{"compound": "Cs2NpCl6", "space_group": "Fm-3m", "method": "LDA+U", "atomic volume [Å³ per atom]": 29.5}
{"compound": "AgCuY₂Se₄", "space_group": "Pm, #6", "system": "-1.2% equibiaxial strain in (001)", "method": "DFT (r2SCAN)", "atomic volume [Å³ per atom]": 24.3}
{"compound": "ZrGeO4", "space_group": "I41/a", "system": "-1.5% biaxial strain in the (001) plane", "experimental value": "unstrained ZrGeO4 (I41/a): volume = 10.41 Å³/atom (diffraction)", "method": "DFT-PBEsol", "atomic volume [Å³ per atom]": 10.2}
{"compound": "Y3IrAl3SnGe", "space_group": "P-6", "system": "-0.75% uniaxial strain along [11-20]", "method": "DFT (r2SCAN)", "atomic volume [Å³ per atom]": 20.7}
{"compound": "Mg3Al2SiO8", "space_group": "Cm", "system": "-0.5% biaxial strain in the (010) plane", "method": "PET-MAD-S 1.6+D3(BJ) (machine-learned potential)", "atomic volume [Å³ per atom]": 9.8}
{"compound": "MoWSn₂S₈", "space_group": "P3m1, #156", "system": "uniaxial strain ∥ [11̄00]: -0.5%", "method": "rev-vdW-DF2", "remark": "doubtful: the cells may differ in a second way, such as a distortion that only some of them made, so their differences needn't come from the stated change", "atomic volume [Å³ per atom]": 20.1}
{"compound": "CaGeS₂", "space_group": "Fd3̄m, #227", "method": "vdW-DF3-opt2", "atomic volume [Å³ per atom]": 21.5}
{"compound": "yttrium orthotantalate", "space_group": "Cmc2₁, #36", "system": "uniaxial strain ∥ [001]: +1.5%", "experimental value": "unstrained YTaO4 (P2/c): volume = 12.21 Å³/atom (diffraction)", "method": "DFT-PBEsol", "atomic volume [Å³ per atom]": 13.2}
{"compound": "Mg₄CdSe₃Te₂", "space_group": "Cm, #8", "method": "r2SCAN+rVV10", "atomic volume [Å³ per atom]": 29.1}
{"compound": "NbTaO₅", "space_group": "Cm, #8", "method": "MACE-MPA-0 (machine-learned potential)", "atomic volume [Å³ per atom]": 19.2}
{"compound": "Ge₂Bi₂S₅", "space_group": "P3̄m1, #164", "system": "+1.2% equibiaxial strain in (0001)", "method": "r2SCAN+rVV10", "atomic volume [Å³ per atom]": 23.5}
{"compound": "Nb₂TiSi₃Ge₃", "space_group": "C2, #5", "method": "hybrid DFT (HSE06)", "atomic volume [Å³ per atom]": 15.0}
{"compound": "FeRh7", "space_group": "I4/mmm", "method": "DFT-PBEsol", "atomic volume [Å³ per atom]": 13.3}
{"compound": "PtAgMo", "space_group": "Cmmm, #65", "method": "PET-OMat-S (machine-learned potential)", "atomic volume [Å³ per atom]": 16.1}
{"compound": "Sc6AsP4Bi", "space_group": "C2/m", "method": "DFT (r2SCAN)", "atomic volume [Å³ per atom]": 20.4}
{"compound": "B2 NiMn", "space_group": "Pm-3m", "experimental value": "volume = 13.23 Å³/atom (diffraction)", "method": "DFT (r2SCAN)", "atomic volume [Å³ per atom]": 12.5}
{"compound": "Co3Ni4", "space_group": "I4/mmm", "system": "at 2 GPa", "method": "PET-OMat-S (machine-learned potential)", "atomic volume [Å³ per atom]": 10.7}
{"compound": "InCu7O4", "space_group": "C2/m", "method": "SevenNet-l3i5 (machine-learned potential)", "remark": "doubtful: it relaxed to a cell whose proportions differ from the given one's by over 8%", "atomic volume [Å³ per atom]": 13.7}
{"compound": "V2Pt3", "space_group": "Immm", "system": "at 3 GPa", "method": "MEAM (force field)", "atomic volume [Å³ per atom]": 14.1}
{"compound": "silicon(IV) selenide", "space_group": "P2₁/c, #14", "system": "uniaxial strain ∥ [010]: -3%", "experimental value": "unstrained SiSe2 (Ibam): volume = 28.25 Å³/atom (diffraction)", "method": "DFT (r2SCAN)", "atomic volume [Å³ per atom]": 26.5}
{"compound": "Ga₅InBP₇", "space_group": "R3m, #160", "method": "PET-OMAD-S (machine-learned potential)", "atomic volume [Å³ per atom]": 19.5}
{"compound": "AlCuNi", "space_group": "Imma, #74", "method": "EAM (force field)", "atomic volume [Å³ per atom]": 13.8}
{"compound": "Al₃Pd₇", "space_group": "C2/m, #12", "method": "SevenNet-l3i5 (machine-learned potential)", "atomic volume [Å³ per atom]": 14.9}
{"compound": "YSc₃N₂", "space_group": "P6₃/mmc, #194", "system": "-2.4% equibiaxial strain in (0001)", "method": "PET-MAD-S 1.6 (machine-learned potential)", "atomic volume [Å³ per atom]": 16.0}
{"compound": "Mo2Al3", "space_group": "I4/mmm", "system": "+1.2% biaxial strain in the (001) plane", "method": "PET-MAD-S 1.6 (machine-learned potential)", "atomic volume [Å³ per atom]": 15.7}
{"compound": "ScAu6Zn", "space_group": "P4/mmm", "method": "DFT-PBEsol", "atomic volume [Å³ per atom]": 16.9}
{"compound": "Mo₃NbSSe₇", "space_group": "Pm, #6", "method": "rev-vdW-DF2", "atomic volume [Å³ per atom]": 20.5}
{"compound": "Al₃CoW₂", "space_group": "R3̄m, #166", "method": "EAM (force field)", "remark": "doubtful: it relaxed to a cell whose proportions differ from the given one's by over 8%", "atomic volume [Å³ per atom]": 15.3}
{"compound": "RuMg₂H₆", "space_group": "Fm3̄m, #225", "method": "MACE-MPA-0 (machine-learned potential)", "atomic volume [Å³ per atom]": 8.2}
{"compound": "Au₆Ta₇", "space_group": "R3̄m, #166", "method": "N12", "atomic volume [Å³ per atom]": 17.5}
{"compound": "indium gallium zinc oxide", "space_group": "R3m, #160", "system": "+0.5% equibiaxial strain in (101̄0)", "method": "PET-MAD-S 1.6 (machine-learned potential)", "atomic volume [Å³ per atom]": 11.7}
{"compound": "Cu₅Ag₂", "space_group": "I4/mmm, #139", "system": "Immm starting geometry", "method": "r2SCAN+D4", "atomic volume [Å³ per atom]": 13.0}